DFT results

LDA gives SnGe$_{5}$N$_{8}$ (F$\bar{4}$3m, No. 216) ((001) plane strained biaxially by +1.6%) a volume of 10.3 Å³/atom.
PET-OMAD-S (machine-learned potential) predicts that Zn$_{2}$SnSiN$_{4}$ (I$\bar{4}$, No. 82) has a volume of 11.7 Å³/atom.
r2SCAN+rVV10 gives the lanthanum yttrium sulfide LaYS$_{2}$ (R$\bar{3}$m, No. 166) a volume of 23.0 Å³/atom.
AM05 gives TaN (tantalum mononitride) (P6$_{3}$/mmc, No. 194) a volume of 10.5 Å³/atom. In the lab, TaN (P63/mmc) shows a volume of 9.89 Å³/atom (diffraction).
PBEsol gives KRbCu$_{2}$ZrTe$_{4}$ (P2, No. 3) a volume of 30.0 Å³/atom.
r2SCAN predicts that NaGaO$_{2}$ (sodium gallate) (R$\bar{3}$m, No. 166) ((0001) plane strained biaxially by +1%) has a volume of 10.4 Å³/atom. Experimentally, unstrained NaGaO2 (Pna21) has a volume of 13.12 Å³/atom (diffraction).
LDA predicts that intermetallic CaPtSn (P4/nmm, No. 129) has a volume of 23.0 Å³/atom.
LDA gives MgHg$_{4}$Se$_{4}$Te (I$\bar{4}$m2, No. 119) a volume of 28.8 Å³/atom.
r2SCAN predicts that In$_{2}$Al$_{2}$N$_{3}$Sb (Pm, No. 6) ((100) plane strained biaxially by +1.5%) has a volume of 17.0 Å³/atom.
PBEsol predicts that CuGeF$_{6}$ (P$\bar{1}$, No. 2) ((001) plane strained biaxially by -1.5%) has a volume of 11.8 Å³/atom.
HSE06 predicts that the scandium gallium nitride Sc$_{5}$Ga$_{3}$N$_{8}$ (P4mm, No. 99) has a volume of 10.7 Å³/atom.
HSE06 gives In3AlP4 (R3m) a volume of 24.3 Å³/atom.
TM gives BaNb$_{2}$O$_{6}$ (barium metaniobate) (P4/mmm, No. 123) a volume of 14.2 Å³/atom. Experiment gives BaNb2O6 (P21/c) a volume of 13.86 Å³/atom (diffraction).
r2SCAN gives cubic gallium(III) nitride a volume of 11.4 Å³/atom. Measurements on GaN (P63mc) find a volume of 11.52 Å³/atom (diffraction).
HSE06 predicts that the tantalum niobium carbide TaNbC (P31m, No. 157) has a volume of 13.8 Å³/atom.
mBEEF predicts that InGa$_{3}$P$_{2}$Sb$_{2}$ (P$\bar{4}$m2, No. 115) has a volume of 25.9 Å³/atom.
HISS+SOC predicts that the scandium aluminum nitride Sc$_{2}$AlN$_{3}$ (Cmcm, No. 63) has a volume of 10.3 Å³/atom.
PET-MAD-S 1.6 (machine-learned potential) predicts that K2InBr5 (C2) has a volume of 39.8 Å³/atom.
PBEsol gives intermetallic LaAgZnGa$_{2}$ (I$\bar{4}$m2, No. 119) a volume of 19.7 Å³/atom.
PBEsol predicts that CaAg4P2 (Cmmm) has a volume of 17.7 Å³/atom.
r2SCAN predicts that the copper niobium oxide CuNbO$_{3}$ (C2/m, No. 12) ((100) plane strained biaxially by -1.5%) has a volume of 13.4 Å³/atom. As measured, unstrained CuNbO3 (C2/m) has a volume of 13.54 Å³/atom (diffraction).
PBEsol predicts that intermetallic W$_{2}$Mo$_{3}$ (I4/mmm, No. 139) has a volume of 15.5 Å³/atom.
PBEsol+U predicts that BaNiO3 (Pm-3m) (remark: doubtful) has a volume of 12.0 Å³/atom. In experiments on BaNiO3 (P63mc), the volume is 13.20 Å³/atom (diffraction).
HSE06 predicts that the scandium aluminum nitride ScAlN$_{2}$ (P4/nmm, No. 129) has a volume of 10.0 Å³/atom.
PBEsol gives CaMgLaWO6 (Cm) a volume of 13.3 Å³/atom.
r2SCAN+D3(BJ)-ATM predicts that MgAcGeBr (R-3m) (at 1.5 GPa) has a volume of 29.4 Å³/atom.
r2SCAN+SOC predicts that the yttrium iridium aluminum silicide YIrAl$_{4}$Si$_{2}$ (P4/mmm, No. 123) has a volume of 17.7 Å³/atom.
r2SCAN0 predicts that InGa2Al3As4Bi2 (Cm) has a volume of 26.1 Å³/atom.
r2SCAN+D3(BJ) predicts that the yttrium scandium sulfide YSc$_{3}$S$_{6}$ (Cm, No. 8) has a volume of 22.3 Å³/atom.
r2SCAN+SOC predicts that intermetallic Ti$_{4}$Pt (R$\bar{3}$m, No. 166) has a volume of 16.0 Å³/atom.
r2SCAN predicts that InAl$_{3}$As$_{2}$Sb$_{2}$ (R3m, No. 160) ((0001) plane strained biaxially by -3%) has a volume of 26.3 Å³/atom.
r2SCAN gives Na$_{2}$PtF$_{6}$ (sodium hexafluoroplatinate) (Fm$\bar{3}$m, No. 225) a volume of 13.3 Å³/atom.